Calculated properties

When ZnHgSe2 (Cm) is calculated with MACE-MPA-0 (machine-learned potential) (remark: without LO-TO splitting), the top zone-centre optical mode is 192 1/cm.
We ran PET-OMat-S (machine-learned potential) on SrCaIr4Ge4 (Cmmm) (remark: without LO-TO splitting) and found that its top zone-centre optical mode is 259 1/cm.
When GaAg3 (Pm-3m) (+1.6% biaxial strain in the (111) plane, other dimensions held) is calculated with PET-OMat-S (machine-learned potential) (remark: without LO-TO splitting), the top zone-centre optical mode is 137 1/cm.
When SnZnCu2SeTe3 (Cm) (+2% biaxial strain in the (001) plane) is calculated with DFT-PBEsol (remark: without LO-TO splitting), the top zone-centre optical mode is 196 1/cm.
When B4P2AsSb (Amm2) is calculated with DFT-PBEsol (remark: without LO-TO splitting), the top zone-centre optical mode is 746 1/cm.
We ran DFT-r2SCAN on IrSbP (P21/c) (-3% biaxial strain in the (001) plane) (remark: without LO-TO splitting) and found that its top zone-centre optical mode is 492 1/cm.
When Ca2Sr2Rb3CsAs4 (Fmm2) (at 1.5 GPa) is calculated with DFT-r2SCAN (remark: without LO-TO splitting), the top zone-centre optical mode is 218 1/cm.
We ran DFT-PBEsol on CaAuSb (P63mc) (+2.4% uniaxial strain along [1-100]) (remark: without LO-TO splitting) and found that its top zone-centre optical mode is 217 1/cm.
We ran DFT-PBEsol on ZrBaN2 (P4/nmm) (at 4 GPa) (remark: without LO-TO splitting) and found that its top zone-centre optical mode is 725 1/cm.
We ran DFT-HSE06 on GaPt5P (P4/mmm) (-1.5% uniaxial strain along [110]) (remark: without LO-TO splitting) and found that its top zone-centre optical mode is 370 1/cm.
We ran DFT-r2SCAN on Au3ZnTa4Zr4 (I4mm) (remark: without LO-TO splitting) and found that its top zone-centre optical mode is 202 1/cm.
We ran DFT-PBEsol on MgCaPO4F (C2/c) (+2.25% shear strain between [100] and [010]) (remark: without LO-TO splitting) and found that its top zone-centre optical mode is 1043 1/cm.
We ran DFT-PBEsol on WAlO4 (Cmmm) (-3% uniaxial strain along [001]) (remark: without LO-TO splitting) and found that its top zone-centre optical mode is 876 1/cm.
We ran DFT-r2SCAN on Cs2PtCl2Br2 (Pmm2) (remark: without LO-TO splitting) and found that its top zone-centre optical mode is 302 1/cm.
We ran DFT (LDA) on 1T-tantalum disulfide (P-3m1) (remark: without LO-TO splitting) and found that its top zone-centre optical mode is 380 1/cm. Measurements on TaS2 (2H, P63/mmc) find a highest zone-centre phonon of 404 cm⁻¹ (single crystal, 300 K, Raman spectroscopy).
When silica (SiO2) (C2) (-2.4% biaxial strain in the (010) plane, other dimensions held) is calculated with HISS (remark: without LO-TO splitting), the top zone-centre optical mode is 1272 1/cm. In the lab, unstrained SiO2 (P42/mnm) shows a highest zone-centre phonon of 966.2 cm⁻¹ (Raman).
When InCu2 (Cmcm) is calculated with PET-MAD-S 1.6 (machine-learned potential) (remark: without LO-TO splitting), the top zone-centre optical mode is 204 1/cm.
We ran DFT-PBEsol on V2B3 (Cmcm) (+2% biaxial strain in the (001) plane, other dimensions held) (remark: without LO-TO splitting) and found that its top zone-centre optical mode is 914 1/cm.
We ran N12 on KNa4CuO2Se (P4/mmm) (-1.5% uniaxial strain along [001]) (remark: without LO-TO splitting) and found that its top zone-centre optical mode is 670 1/cm.
We ran N12 on CuHg2InTe4 (Cm) (+3.6% biaxial strain in the (010) plane) (remark: without LO-TO splitting) and found that its top zone-centre optical mode is 154 1/cm.
When PNO (Cc) is calculated with DFT-PBEsol (remark: without LO-TO splitting), the top zone-centre optical mode is 1280 1/cm.
When CuSrAsF (P4/nmm) (+1.12% shear strain between [100] and [001]) is calculated with DFT-HSE06 (remark: without LO-TO splitting), the top zone-centre optical mode is 284 1/cm.
When SiGe3O8 (P-4) is calculated with DFT-r2SCAN (remark: without LO-TO splitting), the top zone-centre optical mode is 1046 1/cm.
When InAl4AsSb4 (R3m) (-0.75% uniaxial strain along [11-20]) is calculated with CHGNet 0.3.0 (machine-learned potential) (remark: without LO-TO splitting), the top zone-centre optical mode is 259 1/cm.
When TiN (P-6m2) (on the lattice of MoN) is calculated with DFT (LDA) (remark: without LO-TO splitting), the top zone-centre optical mode is 452 1/cm.
We ran MACE-MPA-0+D3(BJ) (machine-learned potential) on CoCsO2 (P4/nmm) (remark: not the ground state; without LO-TO splitting) and found that its top zone-centre optical mode is 705 1/cm.
We ran MACE-MPA-0 (machine-learned potential) on InMnNO (Pmc21) (on the lattice of MgInNO) (remark: without LO-TO splitting) and found that its top zone-centre optical mode is 516 1/cm.
When moncheite (platinum ditelluride) is calculated with PET-OMat-S (machine-learned potential) (remark: without LO-TO splitting), the top zone-centre optical mode is 170 1/cm.
When Pd2ZrO6 (P-31m) (-1% uniaxial strain along [1-100]) is calculated with DFT-r2SCAN (remark: without LO-TO splitting), the top zone-centre optical mode is 731 1/cm.
We ran PET-OMat-S (machine-learned potential) on Mn4NiCo3 (Im-3m) (remark: without LO-TO splitting) and found that its top zone-centre optical mode is 292 1/cm.
We ran DFT-HSE06 on SnCuAg (I4mm) (remark: without LO-TO splitting) and found that its top zone-centre optical mode is 158 1/cm.
We ran DFT-PBEsol on Zn2Si2Bi3Sb (C2) (remark: without LO-TO splitting) and found that its top zone-centre optical mode is 311 1/cm.